Calculated properties

## monoclinic CoGe in C2/m
DFT-PBEsol results
density of states within about 0.2 eV of the Fermi level: 0.564 states/eV per atom

## Ge2InBiTe5 in P-3m1
DFT (r2SCAN) results
remark: doubtful: it includes the strain energy of another functional's geometry
energy of formation: -0.2 eV per atom

## Fe2SiO4 spinel, in the unit cell of Co2SiO4
DFT (LDA) results
density of states within about 0.4 eV of the Fermi level: 0.421 states/eV per atom
spin polarisation near the Fermi level: -95.17 %
largest spin moment on one atom: 3.534 μB
measured: unstrained Fe2SiO4 (fayalite, Pnma): ordered moment 3.83 μB (for Fe, 35 K, M2 site, neutron diffraction)

## NiO in Fm-3m
DFT-PBE results
remark: not the ground state
Poisson's ratio (Hill average): 0.335
longitudinal speed of sound in a polycrystal: 6.478 km/s
transverse speed of sound in a polycrystal: 3.230 km/s
elastic Debye temperature: 509.1 K
measured: Poisson's ratio 0.28 (single crystal, 298 K), longitudinal speed of sound 6.6 km/s (293 K), transverse speed of sound 3.65 km/s (298 K), Debye temperature 578 K (NaCl structure, from elastic constants, from measured elastic constants)

## B2 MgLu in Pm-3m
DFT-PBEsol results
volume: 25 Å³ per atom
measured: volume 25.33 Å³/atom (diffraction)

## cubic Ca1 Dy1 O6 Sb1 Sr1 in F-43m
MACE-MPA-0 (machine-learned potential) results
volume: 15 Å³ per atom

## alpha-Sn
DFT-PBE results
mean distance to the nearest neighbour: 2.873 Å
lattice constant a: 6.635 Å
mean distance from the Sn site to its 4 nearest neighbours: 2.873 Å
measured: a = 6.49 Å (grey, 293 K)

## orthorhombic Cd1 O2 Zn1 in Pmmm
DFT (LDA) results
energy of formation: -1.0 eV per atom

## hexagonal O4 Si1 Zr1 in P63mc
rigid-ion Morse (force field) results
volume: 24 Å³ per atom
measured: O4 Si1 Zr1 (I41/amd): volume 10.99 Å³/atom (diffraction)

## Sn2Si3C4Ge in Cm, +2% biaxial strain in the (001) plane
DFT (r2SCAN) results
remark: doubtful: the k-mesh, or the interpolation on it, may be too coarse
shortest distance from Ge to its first shell of neighbours: 2.275 Å
longest distance from Ge to its first shell of neighbours: 2.368 Å

## MoMn in Cmmm, +1% uniaxial strain along [100], other dimensions held
DFT (LDA) results
density of states within about 0.2 eV of the Fermi level: 1.068 states/eV per atom
mean Fermi velocity: 4.067 10⁵ m/s
spin polarisation near the Fermi level: 39.91 %
largest spin moment on one atom: 1.411 μB

## trigonal Cd1 Hg1 S2 in P3m1, +1% [0001] uniaxial strain
PET-MAD-S 1.6 (machine-learned potential) results
lowest optical phonon at the zone centre (negative if imaginary): 30.71 cm⁻¹

## monoclinic Ge1 Mo1 Si5 Ta2 in Cm
DFT-PBE results
energy of formation: -0.4 eV per atom

## GeSiO4 in Ima2
rigid-ion Morse (force field) results
volume: 21 Å³ per atom

## orthorhombic Au1 Mn2 Pd1 in Pmmm
DFT-PBEsol results
density of states within about 0.4 eV of the Fermi level: 0.448 states/eV per atom
largest spin moment on one atom: 4.104 μB

## tetragonal N2 Si1 Zr1 in P4/mmm
DFT-PBEsol results
bulk modulus: 205 GPa